First-principles data

We ran DFT-r2SCAN on NbGa3 [I4/mmm] (+1.6% uniaxial strain along [001]) (remark: doubtful) and found that its basal-plane resistivity due to electron-phonon scattering at 300 K is 25.78 μΩ·cm, its phonon-limited resistivity along the c axis at 300 K is 25.84 μΩ·cm, its electron-phonon coupling constant λ is 0.113 and its electronic mean free path at T = 300 K is 27.31 nm. When PdAuSn4 [P4/mmm] is calculated with DFT-HSE06, the bulk modulus is 78 GPa. When BaSr2CdTe4 [P2/m, no. 10] is calculated with DFT-r2SCAN, the ρ is 5.216 g/cm3, the nearest-neighbor distance averaged over all atoms is 3.240 Å, the unit-cell parameter a is 8.214 Å, the unit cell dimension b is 4.674 Å, the c-axis lattice parameter is 8.274 Å and the β (conventional cell) is 110.4 deg. We ran PET-MAD-S 1.6+D3(BJ) (machine-learned potential) on AsSeCl [P3m1] (at 2 GPa) and found that its frequency of the lowest Γ-point optical mode (negative values denote imaginary frequencies) is 109.6 cm-1. When NaLiZnS2 [P3m1, no. 156] is calculated with BEEF-vdW, the formation energy per atom is -1.16 eV per atom. When Ir3PtSn8 [Pm-3m] is calculated with DFT-r2SCAN (remark: doubtful), the near-Fermi-level density of states (DOS, window half-width ≈ 0.4 eV) is 0.318 states/eV per atom. We ran DFT-PBEsol on Sc6AgAuIn4 [I4/mmm, no. 139] and found that its frequency of the lowest Γ-point optical mode (negative values denote imaginary frequencies) is 34.24 cm-1. Measurements on unstrained SO2 (Aea2) find a highest zone-centre phonon of 1322 cm⁻¹ (infrared absorption). We ran PET-MAD-S 1.6+D3(BJ) (machine-learned potential) on sulfur dioxide (SO2) [P212121, no. 19] (+1.5% shear deformation between [001] and [010]) (remark: without LO-TO splitting) and found that its highest optical phonon frequency at Γ is 1322 cm-1.